Calculated properties

compound	symmetry	case	functional	calculated VBM–CBM gap [eV]	experiment
rock-salt GaN	#225	-	HSE06@PBE	1.64	GaN (P63mc): band gap = 3.39 eV (bulk)
NaLiNb2O6	#146	-	PBE	3.34	-
MgZnSnGeO6	#146	-	PBE0@PBE	4.91	-
MgZnO2	P3m1	-	LDA	1.74	Mg0.5Zn0.5O (alloy): band gap = 4.5 eV (film)
Cs2PtC2	P-3m1	(11-20) surface, 11.5 Å film	r2SCAN	1.06	-
ordered W0.5Mo0.5Te2	#8	2D sheet, 2-layer slab	HSE06@PBE	1.48	-
Si7C	#146	-	PBE	0.00	-
β-Si3N4	-	(0001) face, slab thickness = 7.3 Å	revPBE+D3	1.92	bulk Si3N4 (amorphous): band gap = 5.0 eV (stoichiometric)
HfTi3O8	I-42m	-	PBEsol	2.49	-
Pd	-	(111)-cut slab, ≈9-Å-thick layer	PBE	0.00	-
ZrTa2C3	#164	(10-10) face, slab thickness = 5.6 Å	WC	0.00	-
rock-salt ScN	-	-	AM05	0.00	band gap = 0.9 eV
α-PbO	#129	-	r2SCAN+rVV10	1.49	band gap = 1.9 eV (tetragonal, indirect)
Bi3SbSeTe5	#8	2D sheet, 3-layer slab	r2SCAN+D3(BJ)	0.47	-
TiO2-II	-	(001) face, slab thickness = 4.9 Å	PBEsol	2.50	TiO2 (Pbcn): band gap = 3.18 eV (powder, nanostructure, valence-loss EELS and UV-VIS diffuse reflectance)
Ti2GeO6	C2	-	PBE+U	3.78	-